Computed values

Calculations on orthorhombic Pb2FeTaO6 (lead iron tantalate) (#25) (-2% biaxial strain in the (010) plane) with GGA-PBE (remark: not the ground state) yield an a-axis lattice constant of 3.902 angstrom, a lattice constant b of 8.408 angstrom, a length of lattice vector c of 3.985 angstrom, a mass per unit volume of 9.491 g cm⁻³, a mean nearest-neighbour distance of 2.072 angstrom and a shortest bond length from Pb to its first coordination sphere of 2.541 angstrom. Calculations on CrMoC (I-4m2) with GGA-PBE yield a mean density of states in a window of roughly ±0.2 eV centred on EF of 0.682 states/eV per atom. Calculations on tetragonal CaIn2Si2 (#99) (+1% biaxial strain in the (001) plane) with r²SCAN yield an atomic volume of 28.3 Å³/atom. Calculations on cubic YNb (#221) with GGA-PBEsol yield an atomic volume of 22.3 Å³/atom. With PBEsol0, we obtain for rhombohedral ordered PbS0.5Se0.5 (#166) a computed Eg of 1.22 eV. In the lab, PbS0.5Se0.5 (alloy, Fm-3m) shows a band gap of 0.33 eV (300 K). With GGA-PBE, we obtain for A-type gadolinium oxide a mass per unit volume of 8.329 g cm⁻³, a mean nearest-neighbour distance of 2.324 angstrom, an a-axis lattice constant of 3.741 angstrom, a length of lattice vector c of 5.963 angstrom and an average Gd-site bond length (7 nearest neighbors) of 2.425 angstrom. Measurements on Gd2O3 (cubic D5_3, Ia-3) find a density of 7.407 g/cm³. With GGA-PBEsol, we obtain for Pb2ZrTiO6 (Amm2) (remark: doubtful: it includes the strain energy of another functional's geometry) a ΔHf of -2.44 eV/atom. Calculations on LaNbCoAu (Amm2) with PW91 yield an atomic volume of 21.2 Å³/atom. With optB88-vdW, we obtain for monoclinic In2GaAl2Sb5 (#8) (-1.5% biaxial strain in the (001) plane) (remark: doubtful: the gap is so narrow that the bands may be inverted) an electron effective mass of 0.02 mₑ. Calculations on a sheet of MgO with HSE yield an EA of 1.46 eV. With GGA-PBE, we obtain for tetragonal Fe8Co7Pt (#123) a mean density of states in a window of roughly ±0.4 eV centred on EF of 0.764 states/eV per atom, a spin polarization near the Fermi level of -59.86 % and a max. atomic spin moment ms of 2.885 μB. Calculations on cubic NiPt (#221) with MACE-MPA-0 (machine-learned potential) yield an atomic volume of 13.5 Å³/atom. With PET-OMAD-S (machine-learned potential), we obtain for SiGe (P3m1) (+1.6% biaxial strain in the (0001) plane, other dimensions held) an energy relative to the unstrained structure of 6.268 meV per atom and a direction-averaged in-plane stress σip (positive for tension) of 2.846 GPa. With GGA-PBEsol, we obtain for YAlO3 (R3m) an elastic modulus C33 of 300.5 GPa, an elastic modulus C44 of 113.6 GPa, a ν_VRH of 0.309, a speed of sound (longitudinal, polycrystalline) of 7.869 km/s, an aggregate shear-wave velocity VS of 4.140 km/s and a θD^el of 606.9 K. Experimentally, YAlO3 (perovskite structure, Pnma) has a longitudinal speed of sound of 8.12 km/s (polycrystal) and a transverse speed of sound of 4.57 km/s (polycrystal). With SevenNet-0 (machine-learned potential), we obtain for tetragonal ZrSiO4 (zirconium silicate) (#125) a ΔHf of -2.99 eV/atom. In experiments on ZrSiO4 (phase not stated), the formation enthalpy is -2033.4 kJ/mol (298 K). With PBEsol+D3, we obtain for orthorhombic AgAlSeS (#24) an atomic volume of 22.0 Å³/atom.